formula, space group, case, theory, remark, result, expt.
zinc-blende InAs, "F4̄3m, #216", "neutral v_As center, 32-atom simulation cell, As-rich chemical potentials", DFT (PBEsol), -, E_form 2.6 eV, -
Heusler Ni₂MnSn, "Fm3̄m, #225", "(110) surface, 6.3 Å thick film", r2SCAN meta-GGA, -, work function 4.6 eV, -
trigonal Bi₅SbTe₆, "P3m1, #156", "neutral v_Te center (site 3 of 6), 36-atom supercell, elemental reference states", PBEsol+D3(BJ), doubtful: it includes the strain energy of another functional's geometry, E_form 2.3 eV, -
orthorhombic Ru₂Si, "Pnma, #62", "(100) surface, 10.5 Å thick film", r2SCAN meta-GGA, -, work function 4.4 eV, -
rhombohedral Cd₂Zn₂TeSe₃, "R3m, #160", -, HSE06 hybrid DFT, doubtful: it includes the strain energy of another functional's geometry, alloy formation enthalpy from the R3m parent compounds CdZnTe₂ and CdZnSe₂ 36.98 meV/atom, -
rhombohedral Sr₂BN₂Br, "R3̄m, #166", "neutral v_Sr center, 24-atom host supercell", DFT (PBEsol), -, average outward displacement of the defect's nearest neighbors 0.456 Å; maximum change in position of a host atom 0.458 Å, -
antifluorite Li2S, Fm-3m, "(110) surface, 4.0 Å film", DFT (PBE), -, ionization potential (IP) 5.2 eV, -
rhombohedral La₄Hf₃TiO₁₄, "R3̄m, #166", -, DFT (PBE), doubtful: it includes the strain energy of another functional's geometry, alloy formation enthalpy from the Fd3̄m parent compounds La₂Hf₂O₇ and La₂Ti₂O₇ 2.315 meV/atom, -
BaMn₂P₂, -, "(101) film, ~11 Å thick, outermost P replaced by As", r2SCAN meta-GGA, doubtful, work function 4.0 eV, -
tetragonal PtAu, "P4/mmm, #123", -, DFT (PBEsol), -, crystallographic density D_x 20.42 g/cm³; average nearest-neighbor distance 2.809 Å; mean Pt–neighbor distance (12 nearest neighbors) 2.825 Å; mean Au–neighbor distance (12 nearest neighbors) 2.825 Å, -
monoclinic CoNiAl₂, "P2₁, #4", "(100) surface, 9.1 Å thick film", MEAM (force field), -, surface energy σ 1.5 J m-2, -
rhombohedral ordered Cd₀.₈Hg₀.₂Te, "R3m, #160", -, DFT (PBEsol), -, calculated lowest direct bandgap 0.192 eV, "Cd0.8Hg0.2Te (alloy, F-43m): band gap 1.05 eV (300 K, optical transmission)"